Task: estimate the LAK result for Ge2Si [I41/amd] (+1% biaxial strain in the (001) plane).
Answer: volume 23.1 Å³/atom

Task: estimate the vdW-DF-C09 result for Al2CaSi2 [P-3m1, no. 164].
Answer: volume 20.8 Å³/atom
In experiments on Al2CaSi2 (P-3m1), the volume is 21.11 Å³/atom (diffraction).

Task: estimate the Vashishta (force field) result for InP (-0.5% uniaxial strain along [111]).
Answer: volume 25.2 Å³/atom
Measurements on unstrained InP (F-43m) find a volume of 25.03 Å³/atom (diffraction).

Task: estimate the DFT-PBEsol result for Mg2Si [Fm-3m, no. 225].
Answer: volume 21.1 Å³/atom
Measurements on it find a volume of 21.22 Å³/atom (diffraction).

Q: What does DFT-r2SCAN give for RuVNbC [P-6m2, no. 187]?
A: The volume is 12.6 Å³/atom.

Task: estimate the DFT-PBE result for cubic BaF2 [Fm-3m, no. 225] (+1.5% uniaxial strain along [110]).
Answer: volume 20.0 Å³/atom
When unstrained BaF2 (Fm-3m) is measured, the volume is 19.86 Å³/atom (diffraction).

Q: What does DFT-r2SCAN give for hcp Mg [P6_3/mmc, no. 194]?
A: The volume is 22.6 Å³/atom.
When it is measured, the volume is 23.24 Å³/atom (diffraction).

Q: What does bond-order (force field) give for hexagonal CdTe?
A: The volume is 34.1 Å³/atom.
In experiments on CdTe (F-43m), the volume is 34.01 Å³/atom (diffraction).

Task: estimate the PET-OMAD-S (machine-learned potential) result for fluorite-type Al2Cu.
Answer: volume 15.7 Å³/atom
In the lab, Al2Cu (I4/mcm) shows a volume of 14.96 Å³/atom (diffraction).

Task: estimate the DFT-PBE result for MoP2 [P6/mmm, no. 191].
Answer: volume 14.0 Å³/atom

Q: What does DFT-r2SCAN give for AlB2-type ZrB2?
A: The volume is 10.3 Å³/atom.
Experiment gives ZrB2 (P6/mmm) a volume of 10.18 Å³/atom (diffraction).

Q: What does DFT-PBEsol give for beta-WB?
A: The volume is 10.3 Å³/atom.
When WB (I41/amd) is measured, the volume is 10.27 Å³/atom (diffraction).